We ran SevenNet-0 (machine-learned potential) on L21 AlCo2Ta (-2.25% strain applied along the [110] axis) (remark: without LO-TO splitting) and found that its highest-frequency Γ mode without LO–TO splitting is 244 cm-1.
When AgAlY (P-6m2) is calculated with r2SCAN meta-GGA, the electronic density of states near the Fermi level (within about 0.4 eV) is 0.512 states/eV per atom, the Drude plasma energy ħω_p averaged over directions is 3.505 eV, the free-carrier plasma energy in the ab plane is 3.410 eV, the intraband plasma energy for polarisation parallel to the c axis is 3.686 eV, the product of resistivity and electron mean free path, averaged over directions is 22.55 10⁻¹⁶ Ω m² and the product of resistivity and electron mean free path in the ab plane is 25.59 10⁻¹⁶ Ω m².
When MgB2GeO6 (R-3) is calculated with HSE06+BSE, the binding energy E_bind of the lowest momentum-direct exciton is 0.844 eV, the spectral position of the lowest-energy bright exciton is 5.931 eV and the refractive index at 589 nm including excitonic effects is 1.839.
When NbMoCN (R3m) (at 5 GPa) is calculated with PBEsol+DMFT, the maximum long-time d-shell magnetic moment in the paramagnetic phase is 0.089 μ_B, the instantaneous d-shell moment (maximum over sites) is 1.731 μ_B and the quasi-particle mass in units of the bare band mass is 1.121.
Experimentally, SiC (4H, P63mc) has a thermal conductivity of 4.9 W/(cm K) (very high purity, lightly n-type). Experimentally, unstrained SiC (4H, P63mc) has a thermal conductivity of 471 W/(m K) (single crystal, in the basal plane, 300 K, semi-insulating) and a thermal conductivity of 324 W/(m K) (single crystal, along c, 300 K, semi-insulating). When 4H-SiC (P63mc) (-0.5% biaxial strain in the (11-20) plane) is calculated with DFT (PBEsol), the lowest q = 0 optical phonon frequency ν_opt (minus sign if imaginary) is 187.4 cm-1, the direction-averaged lattice contribution to the thermal conductivity at 300 K is 439.5 W/mK, the phonon thermal conductivity κph in the plane normal to c at 300 K is 470.5 W/mK, the c-axis component of the lattice thermal conductivity tensor at 300 K is 377.5 W/mK and the average κL at 300 K (isotopically pure) is 496.3 W/mK.
When Cu2Se2Sr (P-3m1) is calculated with DFT-LDA, the directional harmonic mean hole mass ⟨1/mh*⟩⁻¹ is 0.190 mₑ.
In the lab, unstrained InP (F-43m) shows a volume of 25.41 Å³/atom (diffraction). We ran r2SCAN meta-GGA on indium phosphide (under biaxial strain of -2% in the (110) plane) and found that its average volume per atom is 25.1 Å³/atom.
We ran DFT (PBEsol) on Cs2BaCd2Se4 (C2/m) (remark: without LO-TO splitting) and found that its highest-frequency Γ mode without LO–TO splitting is 194 cm-1.
When CdNa2Se4Sn (I-4) is calculated with MACE-MPA-0 (machine-learned potential), the GH is 7.41 GPa, the E_Hill is 20.36 GPa, the C11 is 39.50 GPa, the C12 is 21.67 GPa, the C13 is 23.91 GPa and the C33 is 27.13 GPa.
When Ru3Sc2Ta (P4/mmm) is calculated with DFT (PBEsol), the average volume per atom is 15.8 Å³/atom.
We ran N12 on ordered W0.75Mo0.25Ta2 (Immm) (external pressure of 16 GPa) and found that its average volume per atom is 15.9 Å³/atom.
We ran r2SCAN meta-GGA on Ta2Ni (Fmmm) and found that its lowest q = 0 optical phonon frequency ν_opt (minus sign if imaginary) is 89.07 cm-1.
When Ge2IrPdSr (I-4m2) is calculated with DFT (PBEsol), the ρ(300 K) is 32.3 micro-ohm cm.
When CaMgTl2Br6 (R-3) is calculated with r2SCAN meta-GGA, the E_form is -1.69 eV atom⁻¹.
When ordered Sc0.25In0.25Al0.5N (P2/m) is calculated with DD-r²SCANH, the calculated minimum vertical band gap is 3.296 eV.
When AuCs2CuSe2 (C2/m) is calculated with r2SCAN meta-GGA, the static εr is 7.2.
When B11 AgTi is calculated with HISS (remark: without LO-TO splitting), the highest-frequency Γ mode without LO–TO splitting is 328 cm-1.
When Li3Te4V (P-43m) is calculated with DFT (PBEsol) (remark: doubtful: two programs disagree under PBEsol), the average volume per atom is 33.7 Å³/atom.
In experiments on unstrained AgInS2 (I-42d), the volume is 24.16 Å³/atom (diffraction). We ran r2SCAN meta-GGA on tetragonal silver indium sulfide (+2% strain applied along the [100] axis) and found that its average volume per atom is 24.7 Å³/atom.
When MgPd2Zr (P63/mmc) is calculated with DFT (PBEsol), the C33 is 224.6 GPa, the C44 is 34.05 GPa, the Poisson's ratio (Voigt–Reuss–Hill average) is 0.356, the longitudinal sound speed in the polycrystalline material is 4.913 km/s, the polycrystalline transverse sound velocity is 2.323 km/s and the θD from the mean sound velocity is 299.6 K.
We ran r²SCAN+D3(BJ) on NbPtSe8Sn2 (P2/m) and found that its average volume per atom is 24.7 Å³/atom.
We ran DFT (PBEsol) on AlGaS4Sr (P4/nbm) and found that its bulk modulus B0 is 39 GPa.
We ran PET-OMAD-S (machine-learned potential) on Cr4Ru (I4/m) (under biaxial strain of -1% in the (001) plane) and found that its average volume per atom is 11.5 Å³/atom.
We ran evGW0@r²SCAN on AgAlSTe (I212121) and found that its calculated minimum vertical band gap is 2.313 eV.
We ran r2SCAN meta-GGA on As4BeSi2Zn (I-4) (remark: doubtful) and found that its electron effective mass is 0.31 mₑ.
When unstrained BiCuOS0.5Se0.5 (alloy, P4/nmm) is measured, the band gap is 0.89 eV (infrared diffuse reflectance). When Bi2Cu2O2SSe (P4mm) (-2.4% strain applied along the [001] axis) is calculated with DSH, the calculated minimum vertical band gap is 1.562 eV.
When ordered Ba0.5Ca0.5CO3 (P21/m) is calculated with r2SCAN meta-GGA, the E_form is -2.47 eV atom⁻¹.
When La4GePTe2 (P2/m) is calculated with r²SCAN+D3(BJ)+SOC, the E_form is -1.72 eV atom⁻¹.
When unstrained LuTaO4 (P2/c) is measured, the volume is 11.92 Å³/atom (diffraction). When lutetium tantalate (P2/c) (+0.8% strain applied along the [010] axis) is calculated with HSE06 hybrid DFT, the average volume per atom is 12.4 Å³/atom.
When AgAsIn2Te2 (I-4m2) is calculated with DFT (PBEsol), the E_form is -0.20 eV atom⁻¹.
When BS (Fmm2) (on the lattice of BSe) is calculated with r²SCAN+D3(BJ), the calculated minimum vertical band gap is 2.864 eV.
We ran HSE06 hybrid DFT on MgTiN2 (Pmmn) and found that its calculated band gap is 1.90 eV.